As measured, KTcO4 (I41/a) at ambient pressure has a = 5.63, c = 12.867 Å (diffraction). Within r2SCAN meta-GGA, KTcO4 [No. 88] (pressure: 3 GPa) is found to have a unit-cell edge length a of 5.494 angstrom, a unit-cell edge length c of 12.23 angstrom, a theoretical density of 3.618 g/cm³ and an average distance from each atom to its closest neighbor of 1.873 angstrom.

In3PAsSb [No. 44] (-0.75% (100) biaxial strain) was studied in DFT (PBE), where its unit-cell edge length a equals 4.455 angstrom, its b lattice parameter equals 4.398 angstrom, its unit-cell edge length c equals 18.61 angstrom, its theoretical density equals 5.210 g/cm³, its average distance from each atom to its closest neighbor equals 2.673 angstrom and its minimum distance from Sb to its nearest neighbors equals 2.808 angstrom.

Within TPSS, Mn3AlC [Pm-3m] (spins alternating (111) planes) (remark: doubtful: it includes the strain energy of another functional's geometry) is found to have an energy difference ΔE with respect to the ferromagnetically initialised state of 0.28 meV per Mn atom.

Measurements on InP (P63mc) find a band gap of 1.42 eV (nanostructure, 300 K, photoluminescence). Within WC, wurtzite InP (uniaxial strain ∥ [0001]: +1%) is found to have a calculated band gap of 0.44 eV.

Within DFT (PBE), Mn3CuAu2Sn2 [Amm2] (+2% uniaxial strain along [100]) is found to have a unit-cell edge length a of 4.594 angstrom, a b lattice parameter of 5.910 angstrom, a unit-cell edge length c of 10.09 angstrom, a theoretical density of 10.42 g/cm³, an average distance from each atom to its closest neighbor of 2.821 angstrom and a minimum distance from Au to its nearest neighbors of 2.809 angstrom.

Within DFT (PBEsol), InGa4AlP6 [No. 146] (-2% (0001) biaxial strain) is found to have a lattice strain Δd/d0 of the (0001) planes of 0.932 %.

When CaF2 (Fm-3m) is measured, the band gap is 12.0 eV (approximate value). CaF2 [No. 26] was studied in PW91, where its calculated band gap equals 6.32 eV.

PtNiGe2 [Pmc21] (-1.2% uniaxial strain along [010]) was studied in DFT (PBEsol), where its average volume per atom equals 14.6 Å³/atom.

Within vdW-DF, ordered W0.25Mo0.75S0.75Se1.25 [No. 156] (-1.5% (0001) biaxial strain) is found to have a calculated band gap of 0.77 eV.

Within DFT (PBE), a two-dimensional crystal of ordered GaSe0.5S0.5 (biaxial strain ε∥ = +3%) (remark: doubtful) is found to have an E_vac − E_CBM of 4.35 eV.

Within DFT (PBE), cubic perovskite PbSnO3 [Pm-3m] is found to have an electron effective mass m* of 0.22 m_0.

ordered Ge1.5Si1.5N4 [No. 5] (-3% (100) biaxial strain) was studied in DFT (PBE) (remark: doubtful), where its orientationally averaged effective hole mass (harmonic average) equals 1.346 m_0.